crystal & space group & system & method & remark & result & measured \\
\hline
TaNbWC2 & P2/m & - & r²SCAN & - & volume 12.4 Å³/atom & - \\
SiTe₂ & Ibam & -1.5% (001) biaxial strain & vdW-DF-cx & without LO-TO splitting & highest zone-center phonon frequency 390 cm-1 & - \\
Gd3CsNa2S6 & C2/m & - & SevenNet-0 (machine-learned potential) & - & volume 26.5 Å³/atom & - \\
SbSc₂Te & P4/mmm & - & WC & - & volume 24.6 Å³/atom & - \\
ordered Cd₀.₂₅Zn₀.₇₅Te₀.₅S₀.₅ & Amm2 & - & r²SCAN & - & mean distance from Te to its 4 nearest neighbours 2.656 Å & - \\
BaMgO2 & Pnma & - & LDA & doubtful: it includes the strain energy of another functional's geometry & formation energy -2.95 eV/atom & - \\
Li3VO4 & I-42m & - & AM05 & - & lowest optical phonon at the zone centre (negative if imaginary) 233.5 cm⁻¹ & - \\
MoS₄Se₂Te₂Zr₃ & P1 & - & rVV10 & doubtful: it relaxed to a cell whose proportions differ from the given one's by over 8% & formation energy -1.04 eV/atom & - \\
cubic S₂Ti & - & - & PET-OMAD-S (machine-learned potential) & without LO-TO splitting & highest zone-center phonon frequency 366 cm-1 & - \\
CGe₃Pb₆ & R3m & - & PET-OMAD-S (machine-learned potential) & - & formation energy 0.60 eV/atom & - \\
Ag₂AsCl₆K & R3̄ & - & r²SCAN & - & volume 28.8 Å³/atom & - \\
Hf₃NTa & Pm3̄m & - & r²SCAN & - & lattice constant a 4.440 Å; density 13.86 g/cm³; mean distance to the nearest neighbour 2.404 Å & - \\
ordered Ge₀.₃₇₅Si₀.₆₂₅ & R3m & uniaxial strain ε = +0.8% along [0001] & GFN1-xTB (tight binding) & - & lowest optical phonon at the zone centre (negative if imaginary) 52.44 cm⁻¹ & - \\
BaRuSb & P4/nmm & - & r2SCAN+D3(BJ) & - & density of states within about 0.2 eV of the Fermi level 0.768 states/eV per atom & - \\
CoNb₂Ru & P4/mmm & - & PET-OMat-S (machine-learned potential) & without LO-TO splitting & highest zone-center phonon frequency 235 cm-1 & - \\
Ag₂AuRbS₂ & C2/m & -1.6% (010) biaxial strain & GGA-PBEsol & - & lowest optical phonon at the zone centre (negative if imaginary) 49.65 cm⁻¹; mean electronic relative permittivity 5.864; long-wavelength refractive index (mean over directions) 2.422 & - \\
AlGaSrTe₄ & I222 & - & r2SCAN+D3(BJ) & - & mean electronic relative permittivity 7.366; long-wavelength refractive index (mean over directions) 2.714 & - \\
AlCaZn & Imma & - & GGA-PBEsol & without LO-TO splitting & highest zone-center phonon frequency 320 cm-1 & - \\
Ti3Ru2Ga & P4/mmm & on the lattice of Ti3Fe2Ga & MACE-MPA-0 (machine-learned potential) & - & lowest optical phonon at the zone centre (negative if imaginary) 112.9 cm⁻¹ & - \\
Zr2GaC & C2/m & - & PET-OMAD-S (machine-learned potential) & - & volume 16.5 Å³/atom & - \\
B₂Co₃Sc & P6/mmm & - & GGA-PBEsol & - & density of states within about 0.4 eV of the Fermi level 0.621 states/eV per atom; highest zone-centre vibration of the computed cell 727.1 cm⁻¹ & - \\
ZnGeP2 & I-42d & on the lattice of ZnGeAs2 & GGA-PBEsol & - & calculated band gap 0.55 eV & unstrained ZnGeP2 (I-42d): band gap 2.05 eV (experimental pseudodirect gap quoted from Landolt-Börnstein) \\
hexagonal HgO & - & +1.5% (112̄0) biaxial strain & HSE06+D3(BJ) & - & calculated smallest direct gap 2.917 eV; energy relative to the unstrained cell 1.480 meV/atom; mean in-plane stress, positive in tension 0.958 GPa & - \\
Ge₂Pd₆S & P6̄2m & - & HSE06 & - & density of states within about 0.2 eV of the Fermi level 0.283 states/eV per atom & - \\